Calculated properties

r2SCAN meta-GGA predicts that Sr₈Ca₈Y₇Ru₈O₄₈B (P1) has a volume of 13.1 Å³/atom.
HSE06 hybrid DFT gives Tb₃CeSe₆ (R3) (remark: 4f levels left out) a calculated least direct gap of 3.10 eV and a calculated band gap with spin-orbit coupling of 2.84 eV.
r2SCAN meta-GGA predicts that interstitial H in Mg4In2N (I41/amd) has a binding energy of one added H atom of -0.67 eV, a volume that one added H atom takes up of 2.2 Å³ and a change of the cell's net moment with one H atom added of 0.00 μB.
band alignment (HSE06, as a correction to r²SCAN) gives the (110) surface plane of ZrGd₂O₅ (Cmcm) (remark: about 0.5 eV more on a face of like energy) a barrier for electrons from cubic SiC by HSE06 of 3.21 eV.
RPBE gives the (110) surface plane of AuWTa₂ (Fm3̄m) an adsorption energy of H by RPBE of -0.73 eV.
r²SCAN+rVV10 predicts that AcYSe₃ (Cmcm) has a density of 6.41 g/cm³, an energy above competing phases of -7 meV/atom and a cohesive energy of 5.57 eV/atom.
r2SCAN meta-GGA gives NiFe₂Mn (P4/mmm) a calculated band gap of 0.00 eV.
HSE06 hybrid DFT gives Sn₅Zn₃Ge₂P₆ (I4̄3m) a calculated least direct gap of 1.15 eV.
r2SCAN meta-GGA gives Ni3CuZn4 (Pmm2) a net magnetic moment of 0.00 μB/atom.
r2SCAN meta-GGA gives Sn₃Ac (P6₃/mmc) a density of 8.05 g/cm³, an energy above competing phases of 16 meV/atom, a cohesive energy of 3.81 eV/atom and a states at Fermi level of 0.46 per eV per atom.
HSE06 hybrid DFT predicts that Ca3La2Si4B4O20 (P-1) has a volume of 11.3 Å³/atom.
r2SCAN meta-GGA gives Fe₆MnSi (Cmmm) an energy of the cheapest swap of two unlike atoms of -0.04 eV.
r2SCAN meta-GGA gives Ti₉Ni₇O₂₄ (R3) a volume of 10.1 Å³/atom.
r2SCAN meta-GGA gives Pr₂Te₃O₁₂ (P3̄m1) (element: O) an energy of a vacancy of O in a face of 0.20 eV.
r2SCAN meta-GGA gives Ta12Au6N5 (C2/m) a density of 16.61 g/cm³, an energy above competing phases of 41 meV/atom, a cohesive energy of 6.75 eV/atom and a states at Fermi level of 0.43 per eV per atom.
r2SCAN meta-GGA gives Cu₂Ni₁₃V₃ (Cmmm) a shear modulus of 98 GPa and a Young's modulus of 257 GPa.
BEEF-vdW predicts that SrBe4SnO7 (P63mc) (compare: mixture) has a formation energy in BEEF-vdW of -2.584 eV per atom, a spread of the formation energy over BEEF-vdW's ensemble of 0.304 eV per atom, a spread of the energy above the mixture of its competing phases of 8 meV per atom and a share of the ensemble in which it lies below the mixture of its competing phases of 100 %.
r2SCAN meta-GGA gives Li2Sc2Hf3N6 (R-3m) a shear modulus of 160 GPa and a Young's modulus of 378 GPa.
PBE0 predicts that Zn(IO3)2 (P21) has a volume of 15.3 Å³/atom.
r²SCAN+rVV10 gives Nb₃ZnCuRb₆Te₁₂ (P1̄) a volume of 38.2 Å³/atom.
BEEF-vdW gives Hᵢ in Ga₅CoTi (P4/mmm) a binding energy of one added H atom of -1.01 eV, a volume that one added H atom takes up of 3.6 Å³ and a change of the cell's net moment with one H atom added of 0.00 μB.
RPBE predicts that the (101) surface plane of CoHfP (Pnma) (remark: on (101), next to Co and Hf) has a barrier to splitting gaseous N2 in RPBE of 0.81 eV, a barrier to splitting adsorbed N2 in RPBE of 1.77 eV, a transition-state energy for splitting N2 in RPBE of 0.81 eV and an energy of N2's fragments side by side in RPBE of 0.78 eV.
r²SCAN+rVV10 gives CaAlC (R-3m) a volume of 16.7 Å³/atom.
DFT (PBEsol) predicts that omega-phase titanium has a bulk modulus of 120 GPa. Experiment gives it a bulk modulus of 107 GPa (equation of state from high pressure-temperature diffraction).
r2SCAN meta-GGA predicts that the (0001) surface of beta-GaS (P63/mmc) has a surface energy of 0.02 J/m2.
r2SCAN meta-GGA predicts that OsCa₁₅O₁₆ (Cmmm) has a bulk modulus of 123 GPa.
r2SCAN meta-GGA predicts that Li2CaMgAl2N4 (P21/c) has a calculated least direct gap of 3.33 eV.
r²SCAN+rVV10 predicts that Th₂CsI₅ (P1) has a calculated band gap of 0.00 eV.
r2SCAN meta-GGA predicts that AgAsO3 (Fd-3m) has a volume of 11.3 Å³/atom. Measurements on AgAsO3 (Pca21) find a volume of 13.57 Å³/atom (diffraction).
r²SCAN+rVV10 predicts that Hg11O4I2BrCl (P1) has a formation energy of -0.40 eV/atom.
DFT (PBEsol) gives YHf2N3 (P-3m1) a volume of 12.2 Å³/atom.
G0W0 with spin-orbit coupling gives Sr3Ca4Cd4Sb4Te5 (R-3m) a calculated band gap of 1.19 eV.